Calculated properties

Compound, Symmetry, System, lab value, Theory, Remark, Result
V2CN, P4/mmm, "-2.4% biaxial strain in the (110) plane, other dimensions held", -, DFT (PBE), -, average nearest-neighbour interatomic distance 2.019 Å; minimum distance from N to its nearest neighbors 2.019 Å; longest N bond length in the first coordination shell 2.068 Å
CaZnO2, P-4m2, -, -, rigid-ion Morse (force field), doubtful: it relaxed to a cell whose proportions differ from the given one's by over 8%; without LO-TO splitting, highest-frequency Γ mode without LO–TO splitting 555 cm⁻¹
NiCoFe, "P3m1, No. 156", -, "Fe0.333Co0.333Ni0.333 (alloy, Fm-3m): saturation moment per atom 1.702 μB (5 K, SQUID magnetometry)", DFT (PBE), -, net magnetic moment μ 1.64 μB/atom
InGaP2, P3m1, P3m1 order with 12% unlike pairs, InGaP2 (phase not stated): band gap 1.8 eV, DFT-LDA, -, computed band gap Eg 0.34 eV